Computed values

[PET-MAD-S 1.6+D3(BJ) (machine-learned potential)] ZrSi2N4 [P21/m, No. 11]: V/N = 12.3 A^3/atom
[MACE-MPA-0 (machine-learned potential)] alpha-quartz SiO2 [P3221]: V/N = 13.4 A^3/atom; vs experiment: volume 12.57 Å³/atom (diffraction)
[r2SCAN] HfCr2 [P63/mmc]: V/N = 14.6 A^3/atom
[PBEsol] Al4CuRh [I422, No. 97]: V/N = 14.9 A^3/atom
[PBEsol] ScLiTe2 [R3m, No. 160]: V/N = 32.5 A^3/atom
[PBE+U] ordered Zr0.5Ti1.5SO3 [C2/m, No. 12]: V/N = 13.4 A^3/atom
[r2SCAN] La2Zn6Pb3Si [P-6m2]: V/N = 22.6 A^3/atom
[LDA] cubic dititanium carbide: V/N = 12.8 A^3/atom
[PBE+D3(BJ)] PtHfSe2Te2 [Pm, No. 6]: V/N = 24.4 A^3/atom
[PBE+D3(BJ)] CuCl [P42/ncm]: V/N = 21.1 A^3/atom; vs experiment: CuCl (P63mc): volume 21.25 Å³/atom (diffraction)
[PBE] ordered Ga0.2Al0.8P0.6As0.4 [Imm2, No. 44]: V/N = 21.9 A^3/atom
[LDA] silicon: V/N = 20.0 A^3/atom; vs experiment: volume 20.02 Å³/atom (300 K, diffraction)
[PBEsol] ordered CdTe0.5Se0.5 [P-4m2, No. 115]: V/N = 31.3 A^3/atom
[PET-OMat-S (machine-learned potential)] ferroelectric lithium niobate [R3c, No. 161]: V/N = 11.1 A^3/atom; vs experiment: volume 10.61 Å³/atom (293 K, diffraction)
[PBEsol] ordered Mg0.25Cd0.75O [P-43m, No. 215]: V/N = 15.1 A^3/atom
[PBEsol] PtAgCu2 [Pmm2]: V/N = 13.7 A^3/atom
[PET-OMat-S (machine-learned potential)] CaCu5-type LaCu5 [P6/mmm]: V/N = 15.9 A^3/atom
[SevenNet-l3i5 (machine-learned potential)] ordered SrZr0.5Ti0.5O3 [Fm-3m, No. 225]: V/N = 13.5 A^3/atom
[PBE] niobium nitride [I41md, No. 109]: V/N = 10.9 A^3/atom; vs experiment: NbN (Fm-3m): volume 10.52 Å³/atom (diffraction)
[PBE] ZnBaOSe [Pm, No. 6]: V/N = 23.2 A^3/atom
[PBEsol] monoclinic InGaO3 [C2/m]: V/N = 12.4 A^3/atom; vs experiment: InGaO3 (P63/mmc): volume 11.42 Å³/atom (diffraction)
[PBE] AuNa2As [Cmcm, No. 63]: V/N = 23.3 A^3/atom
[PBEsol] InTaS2 [P-6m2, No. 187]: V/N = 20.3 A^3/atom
[PET-OMat-S (machine-learned potential)] CdMg2C3N6 [C2/m, No. 12]: V/N = 12.0 A^3/atom